How well do first-principles methods describe SrNi2(PO4)2·2H2O (C2/m)?

Volume: calculated: r2SCAN+U 9.52 Å³/atom; r2SCAN+U+rVV10 9.41 Å³/atom | expt.: 9.52 Å³/atom (296 K, diffraction)